Computed values

wolframite-type nickel tungstate
functional: PBE0
calculated VBM–CBM gap: 4.8 eV
experimental value: band gap 2.97 eV (wolframite)

nickel subsulfide (R32, no. 155)
functional: HSE06+D3
remark: D3 may have made this false
a: 5.602 Å
cell length c: 6.922 Å
experimental value: a = 5.746, c = 7.134 Å (heazelwoodite, rhombohedral)

zinc-blende beryllium selenide, geometry optimized with r2SCAN
functional: LC-ωPBE
calculated VBM–CBM gap: 8.1 eV
experimental value: band gap 4.0 eV

rhombohedral boron carbide (R-3m, no. 166), geometry optimized with r2SCAN
functional: G0W0@r2SCAN
calculated direct band gap: 2.70 eV
experimental value: band gap 2.09 eV (optical measurements)

C16 copper dialuminide
functional: vdW-DF2
a: 6.194 Å
cell length c: 4.952 Å
experimental value: a = 6.054, c = 4.894 Å (θ, tetragonal)

manganese germanium diarsenide (I-42d, no. 122), geometry optimized with r2SCAN
functional: PBE0
calculated VBM–CBM gap: 2.3 eV

copper sulfate (Pnma, no. 62)
functional: revTPSS
a: 8.386 Å
cell parameter along the b axis: 6.732 Å
cell length c: 4.953 Å
experimental value: a = 8.396, b = 6.676, c = 4.827 Å (single crystal, 100 K, single-crystal X-ray diffraction, on the paper's own axes)

B2 ScPd
functional: LAK
a: 3.346 Å
experimental value: a = 3.283 Å (experimental lattice constant quoted from earlier work)

alpha-bismuth tantalate
functional: LDA
E_f: -2.5 eV/atom

BaCuB2O5 (C2, no. 5)
functional: HSE06+D3
spin contribution to the Cu magnetic moment: 0.75 μB

barium magnesium fluoride (Cmc2_1, no. 36)
functional: BLYP
C33: 90.5 GPa
C44: 18.2 GPa
C66: 27.3 GPa

SrCd2Sb2 (P-3m1, no. 164)
functional: rev-vdW-DF2
a: 4.751 Å
cell length c: 7.791 Å
experimental value: a = 4.709, c = 7.822 Å (diffraction)

K3B6O10Br (R3m)
functional: vdW-DF3-opt2
a: 10.123 Å
cell length c: 8.793 Å
experimental value: a = 10.115, c = 8.859 Å (single crystal)

CsCl-type ammonium chloride (P-43m, no. 215)
functional: PBE0
E_f: -0.6 eV/atom
experimental value: NH4Cl (solid, Pm-3m): formation enthalpy -314.4 kJ/mol, or -0.5431 eV/atom (298 K)

rutile TiO2 (P42/mnm)
functional: GGA-PBEsol
bulk modulus K: 228 GPa
experimental value: bulk modulus 215 GPa (rutile)

double perovskite strontium yttrium tantalate
functional: HSE06+D3
calculated VBM–CBM gap: 5.6 eV
experimental value: optical gap 4.7 eV (at room temperature, from the onset of optical absorption)